{"compound": "InGaP2", "space_group": "Pmn2_1", "method": "MACE-MPA-0 (machine-learned potential)", "volume [Å³/atom]": 24}
{"compound": "MgNb2O6 (magnesium metaniobate)", "space_group": "P4_2/mnm", "experimental value": "MgNb2O6 (Pbcn): volume = 11.31 Å³/atom (diffraction)", "method": "PBEsol", "volume [Å³/atom]": 11}
{"compound": "CuCoAl2", "space_group": "I4/mmm", "method": "PET-OMat-S (machine-learned potential)", "volume [Å³/atom]": 12}
{"compound": "Ga5AlP5As", "space_group": "Cm", "method": "GFN1-xTB (tight binding)", "volume [Å³/atom]": 24}
{"compound": "W3MoO12", "space_group": "P4/mmm", "method": "PET-OMAD-S (machine-learned potential)", "volume [Å³/atom]": 14}
{"compound": "ZnCd5Te6", "space_group": "P31m", "method": "PBEsol", "volume [Å³/atom]": 33}
{"compound": "Ca2LaCP", "space_group": "P4mm", "system": "(001) biaxial strain, ε = -0.75%", "method": "PBEsol", "volume [Å³/atom]": 24}
{"compound": "W3ZrN4", "space_group": "P3m1", "method": "PET-OMat-S (machine-learned potential)", "volume [Å³/atom]": 13}
{"compound": "WTiSi2", "space_group": "Pmc2_1", "method": "r2SCAN", "volume [Å³/atom]": 14}
{"compound": "beta-Si3N4", "space_group": "P63/m", "system": "-0.5% uniaxial strain along [0001]", "experimental value": "unstrained Si3N4 (P63/m): volume = 10.40 Å³/atom (295 K, diffraction)", "method": "GFN1-xTB (tight binding)", "volume [Å³/atom]": 11}
{"compound": "MoSiC2", "space_group": "P6_3mc", "system": "(10-10) biaxial strain, ε = +1%", "method": "PET-OMat-S (machine-learned potential)", "volume [Å³/atom]": 12}
{"compound": "WMoO6", "space_group": "Amm2", "method": "r2SCAN", "volume [Å³/atom]": 14}
{"compound": "anatase-type ZrO2", "space_group": "I41/amd", "system": "+3% uniaxial strain along [001]", "experimental value": "unstrained ZrO2 (P21/c): volume = 11.70 Å³/atom (diffraction)", "method": "PBEsol", "volume [Å³/atom]": 14}
{"compound": "TiFe", "space_group": "Pm-3m", "system": "under an applied pressure of 4 GPa", "experimental value": "TiFe (Pm-3m) at ambient pressure: volume = 13.18 Å³/atom (diffraction)", "method": "EAM (force field)", "volume [Å³/atom]": 14}
{"compound": "PbZrO3 (lead(II) zirconate)", "space_group": "Amm2", "system": "under an applied pressure of 1.5 GPa", "experimental value": "PbZrO3 (Amm2) at ambient pressure: volume = 14.36 Å³/atom (diffraction)", "method": "LDA", "volume [Å³/atom]": 14}
{"compound": "TaMo2C3", "space_group": "P-6m2", "method": "SevenNet-l3i5 (machine-learned potential)", "volume [Å³/atom]": 11}
{"compound": "HfTi2NiSi4", "space_group": "Pm", "system": "(100) biaxial strain, ε = +0.75%", "method": "r2SCAN", "volume [Å³/atom]": 15}
{"compound": "rutile titanium(IV) oxide", "experimental value": "volume = 10.41 Å³/atom (diffraction)", "method": "LDA", "volume [Å³/atom]": 10}
{"compound": "CsRbPdIBr5", "space_group": "Imm2", "method": "rev-vdW-DF2", "volume [Å³/atom]": 34}
{"compound": "VSe (vanadium(II) selenide)", "space_group": "Cmcm", "experimental value": "VSe (P63/mmc): volume = 16.59 Å³/atom (diffraction)", "method": "WC", "volume [Å³/atom]": 17}
{"compound": "AgGaOS", "space_group": "Pmm2", "method": "PET-MAD-S 1.6 (machine-learned potential)", "volume [Å³/atom]": 17}
{"compound": "KNbO3", "space_group": "Pm-3m", "experimental value": "KNbO3 (P4mm): volume = 12.98 Å³/atom (diffraction)", "method": "PBE", "volume [Å³/atom]": 13}
{"compound": "MoFeP2", "space_group": "P-3m1", "method": "PBE", "volume [Å³/atom]": 13}
{"compound": "Ti2Nb3N5", "space_group": "R-3m", "system": "under an applied pressure of 20 GPa", "method": "PBE", "volume [Å³/atom]": 10}